compound; space group; case; method; result; experiment
Cs₄KAu₅(110) surface; P4/mmm; d_slab = 8.8 Å; PBEsol; computed lowest direct band-gap energy E_dir 1.044 eV; -
Ga3NP2; Imm2; -; HSE06; computed lowest direct band-gap energy E_dir 1.131 eV; -
W₂MoS₄Te₂; Cm; -; SG4; computed lowest direct band-gap energy E_dir 1.343 eV; -
In3Ga2As5; C2; (100) surface, 14.0 Å film; HSE06; computed lowest direct band-gap energy E_dir 1.439 eV; -
CsTiSeS₂(110) surface; P1̄; d_slab = 13.7 Å; HSEsol; computed lowest direct band-gap energy E_dir 1.117 eV; -
HfSn₂Se₆; R3̄; sheet, layer count 2; HSE06+D3; computed lowest direct band-gap energy E_dir 1.300 eV; -
Ge₂SSe; Pmc2₁; sheet, layer count 3; HSE06@PBE; computed lowest direct band-gap energy E_dir 1.618 eV; bulk Ge2SSe (alloy, Pnma): smallest direct gap 1.38 eV (polarised absorption and photoreflectance)
KIrSe₂(112̄0) surface; R3̄m; d_slab = 9.7 Å; PBEsol; computed lowest direct band-gap energy E_dir 0.229 eV; -
TiSn₄Se₁₀; C2/m; -; HSE06+D3; computed lowest direct band-gap energy E_dir 1.289 eV; -
Hf2SnSSe5; Cm; sheet, 1 layer; rVV10; computed lowest direct band-gap energy E_dir 0.589 eV; -
PtGaS; P21; -; HISS; computed lowest direct band-gap energy E_dir 0.895 eV; -
Sn₃Ge₂Si; I4̄m2; -; HSE06; "computed lowest direct band-gap energy E_dir 0.323 eV; harmonic mean of the directional hole effective masses 0.046 m_0"; -
Ag₂GeS₂Se(100) surface; Cmc2₁; d_slab = 5.9 Å; HSE12s; computed lowest direct band-gap energy E_dir 2.635 eV; -
Sr₂Pb; Pnma; -; HISS+SOC; computed lowest direct band-gap energy E_dir 0.226 eV; -
Tl5BiTe4; C2/m; -; HSE06; computed lowest direct band-gap energy E_dir 0.845 eV; -
InAlPAs(100) surface; Pmn2₁; d_slab = 8.2 Å; r2SCAN+rVV10; computed lowest direct band-gap energy E_dir 1.739 eV; -